At the HSE level, Ba<sub>4</sub>As<sub>5</sub>P<sub>7</sub> [#1] shows an enthalpy of formation of -0.74 eV atom⁻¹. According to GGA-PBEsol, SrNiCuAl [#160] (remark: doubtful) has a c-axis Drude plasma frequency of 3.043 eV and an out-of-plane (c-axis) ρλ product of 27.48 10⁻¹⁶ Ω m². According to PET-MAD-S 1.6+D3(BJ) (machine-learned potential), SrMg<sub>2</sub>F<sub>6</sub> [#162] has a Hill shear modulus of 36.75 GPa, an E<sub>VRH</sub> of 95.25 GPa, an elastic constant C<sub>11</sub> of 132.1 GPa, an elastic constant C<sub>12</sub> of 59.49 GPa, an elastic constant C<sub>13</sub> of 56.18 GPa and an elastic constant C<sub>33</sub> of 100.1 GPa. According to SCAN, ZrCuIn [#216] has a volume of 19.6 Å3/atom. According to MS1, BaCu [#166] (remark: doubtful: it includes the strain energy of another functional's geometry) has an enthalpy of formation of -0.05 eV atom⁻¹. At the PET-OMAD-S (machine-learned potential) level, Sc<sub>2</sub>Te<sub>2</sub>Se [#9] shows a Hill shear modulus of 24.84 GPa, an E<sub>VRH</sub> of 64.72 GPa, an ω<sub>max</sub>(Γ) of the simulation cell of 276.0 cm⁻¹, an enthalpy of mixing ΔH<sub>mix</sub> from the R-3c end members Sc<sub>2</sub>Se<sub>3</sub> and Sc<sub>2</sub>Te<sub>3</sub> of 19.37 meV/atom, a Voigt-Reuss-Hill Poisson ratio ν<sub>VRH</sub> of 0.303 and a polycrystalline longitudinal sound velocity of 4.127 km s⁻¹. According to r²SCAN, ZrTiGe2O8 [Immm] (remark: without LO-TO splitting) has a highest Γ-point phonon frequency of 832 cm⁻¹. At the SevenNet-l3i5 (machine-learned potential) level, Ti<sub>2</sub>Sn<sub>2</sub>Te<sub>3</sub>SSe<sub>4</sub> [#1] (+3.6% shear, axes [010] and [001]) shows a strain energy of 0.886 meV/atom and a shearing stress of 0.215 GPa. At the PBE0 level, B<sub>4</sub>P<sub>3</sub>Sb [#38] (+1.5% axial strain in the [100] direction) shows a theoretical E<sub>gap</sub> of 1.92 eV. In the lab, unstrained HfSe2 (P-3m1) shows a band gap of 1.0 eV (295 K, scanning tunnelling spectroscopy). At the Hartree-Fock level, HfSe<sub>2</sub> [#166] (ε<sub>biax</sub> = +1.5% in the (0001) plane) shows a theoretical E<sub>gap</sub> of 6.97 eV. Measurements on unstrained MgTe (F-43m) find a band gap of 3.6 eV. According to HSE, MgTe [#216] (+2.4% axial strain in the [110] direction) has a theoretical minimum direct band gap of 3.166 eV. At the PET-OMAD-S (machine-learned potential) level, WTi<sub>2</sub>Si<sub>6</sub> [#21] (remark: without LO-TO splitting) shows a highest Γ-point phonon frequency of 397 cm⁻¹. According to GGA-PBEsol, LaAuSO<sub>2</sub> [#4] (ε<sub>biax</sub> = -3.6% in the (001) plane) (remark: without LO-TO splitting) has a highest Γ-point phonon frequency of 575 cm⁻¹. At the WC level, YAgSe<sub>2</sub> [#113] (remark: doubtful: it includes the strain energy of another functional's geometry) shows an enthalpy of formation of -1.23 eV atom⁻¹. According to rVV10, VTaCSe2 [P3m1] has a volume of 16.7 Å3/atom. In experiments on unstrained Ag (Fm-3m), the band gap is 0 eV (a metal, no gap). At the HSE level, fcc Ag (ε<sub>biax</sub> = +1.5% in the (110) plane) shows a theoretical E<sub>gap</sub> of 0.00 eV. According to rev-vdW-DF2, AlBN<sub>2</sub> [#8] (ε<sub>biax</sub> = -0.5% in the (100) plane) has a strain energy of 0.806 meV/atom and a mean in-plane normal stress in the tension-positive convention of -2.726 GPa. At the GGA-PBEsol level, Sc2Ge [P4/nmm] (on the lattice of Ti2Ge) shows an out-of-plane (c-axis) ρλ product of 22.88 10⁻¹⁶ Ω m². At the r²SCAN level, CsRbK<sub>4</sub>Te<sub>2</sub>H<sub>2</sub> [#139] (-3% axial strain in the [110] direction) shows a length of lattice vector a of 7.658 Å, a lattice constant c of 11.24 Å, a D<sub>calc</sub> of 3.188 g cm⁻³, an average nearest-neighbor distance ⟨d<sub>NN</sub>⟩ of 2.941 Å, a minimum first-shell distance around Te of 3.829 Å and a distance from tellurium to the furthest atom in its first coordination sphere of 3.940 Å. At the BEEF-vdW level, ScIrRhGa [#216] shows a lowest optical-branch frequency at the BZ center (negative for an imaginary mode) of 152.9 cm⁻¹. According to GGA-PBEsol, Cu<sub>2</sub>ZrSTe<sub>2</sub> [#12] has a Hill shear modulus of 22.43 GPa, an E<sub>VRH</sub> of 58.62 GPa, a Voigt-Reuss-Hill Poisson ratio ν<sub>VRH</sub> of 0.307, a polycrystalline longitudinal sound velocity of 3.597 km s⁻¹, an aggregate shear-wave velocity V<sub>S</sub> of 1.899 km s⁻¹ and a Debye temperature from elastic constants of 223.9 K. According to GGA-PBEsol, ZrTiClF<sub>5</sub> [#107] (remark: not the ground state) has a theoretical E<sub>gap</sub> of 0.00 eV. According to HSE, Sc<sub>2</sub>SeTe [#166] (remark: without LO-TO splitting) has a highest Γ-point phonon frequency of 254 cm⁻¹. At the MS2 level, Sr2AgMg [P4/mmm] (on the lattice of Sr2AgZn) shows a DOS within ~0.2 eV of E<sub>F</sub> of 0.913 states/eV per atom. At the GW (G0W0 from HSE06) level, ScWN<sub>3</sub> [#40] (in the YWN<sub>3</sub> lattice) shows a theoretical E<sub>gap</sub> of 2.22 eV. At the MACE-MPA-0 (machine-learned potential) level, LaTi<sub>2</sub>PdRh [#107] shows a volume of 20.7 Å3/atom. According to vdW-DF-C09, Ba<sub>2</sub>SrCaS<sub>4</sub> [#65] has an enthalpy of formation of -2.38 eV atom⁻¹. At the HSE level, Cd<sub>4</sub>Zn<sub>2</sub>Se<sub>5</sub>Te [#156] (at p = 0.5 GPa) shows a theoretical minimum direct band gap of 0.777 eV. At the GGA-PBEsol level, Lu3AgO6 [P-1] shows an enthalpy of formation of -2.74 eV atom⁻¹. At the EAM (force field) level, NiAuAg<sub>2</sub> [#160] shows a lowest optical-branch frequency at the BZ center (negative for an imaginary mode) of 47.71 cm⁻¹. At the SCAN level, Ta<sub>2</sub>SiGe<sub>3</sub> [#5] (remark: doubtful: it includes the strain energy of another functional's geometry) shows an enthalpy of formation of -0.21 eV atom⁻¹. At the GGA-PBEsol level, RbHS [#63] (ε<sub>biax</sub> = -2% in the (001) plane) shows a static dielectric constant κ of 6.3.